We ran DFT-HSE06 on BiNbTiV (I4/mmm) and found that its V/N is 17.9 Å3/atom. We ran DFT-HSE06 on Y6Zn3Al2Ga (Immm) and found that its V/N is 23.1 Å3/atom. We ran HSE12 on SnTi2 (P6_3/mmc) (P = 12 GPa) and found that its V/N is 16.5 Å3/atom. In the lab, SnTi2 (P63/mmc) at ambient pressure shows a volume of 17.81 Å³/atom (diffraction). When Cu2PbSe4Zn (I-4) (P = 4 GPa) is calculated with DFT-PBEsol, the V/N is 22.1 Å3/atom. We ran MACE-MPA-0+D3(BJ) (machine-learned potential) on In5GaP4Sb2 (C222) and found that its V/N is 27.6 Å3/atom. When Al2InO6Sc (P-3m1) (P = 8 GPa) is calculated with MACE-MPA-0 (machine-learned potential), the V/N is 10.5 Å3/atom. We ran DFT-r2SCAN on AuCuZr2 (P4/mmm) and found that its V/N is 18.6 Å3/atom. We ran DFT-PBEsol on hexagonal yttrium disilicide (under uniaxial strain of +2.4% in the [1-100] direction) and found that its V/N is 18.5 Å3/atom. As measured, unstrained YSi2 (P6/mmm) has a volume of 17.71 Å³/atom (diffraction). When As2K3Na2Rb (P3m1) (under uniaxial strain of -1% in the [11-20] direction) is calculated with DFT-r2SCAN, the V/N is 33.1 Å3/atom. We ran PET-OMAD-S (machine-learned potential) on gallium niobate (GaNbO4) (P2_12_12) and found that its V/N is 10.7 Å3/atom. When GaNbO4 (C2) is measured, the volume is 12.59 Å³/atom (diffraction). We ran DFT-r2SCAN on Ag2BaS4V (I222) and found that its V/N is 23.6 Å3/atom. We ran DFT-HSE06 on At2Br2Cs2Pb (I4/mmm) (P = 1.5 GPa) and found that its V/N is 45.7 Å3/atom.